Simulation summary

When Fr$_4$Mg$_2$Se$_3$S (Cm) is calculated with DFT (r2SCAN), the computed smallest direct gap is 2.724 eV.
When LiNbIrGa (F-43m) is calculated with HSE12, the computed smallest direct gap is 1.967 eV and the hole effective mass (harmonic mean over directions) is 0.283 m_e.
When thortveitite-type zinc pyrovanadate (applied [010]–[100] shear of +1.8%) is calculated with GLLB-SC, the computed smallest direct gap is 4.038 eV.
When carbon ditelluride (P4$_2$/mnm) (0.5 GPa) is calculated with B3PW91, the computed smallest direct gap is 2.673 eV.
When MgZrO3 (R-3c) is calculated with r²SCANh, the computed smallest direct gap is 5.639 eV.
We ran evGW0@PBEsol on BaAl$_2$Ti$_2$O$_8$ (P-3) and found that its computed smallest direct gap is 7.107 eV.
When AuRhSe$_2$ (P6$_3$/mmc) (applied [0001]–[11-20] shear of +2.25%) is calculated with LC-ωPBE, the computed smallest direct gap is 6.126 eV, the strain energy per atom is 0.521 meV per atom and the shear stress is 0.345 GPa.
When MgBi$_2$O$_6$ (C2/m) is calculated with DFT (PBEsol) (remark: doubtful: the gap is so narrow that the bands may be crossed or inverted), the computed smallest direct gap is 0.075 eV. Experiment gives MgBi2O6 (P42/mnm) an optical gap of 1.8 eV (at an unstated temperature, on a degenerate n-type polycrystal).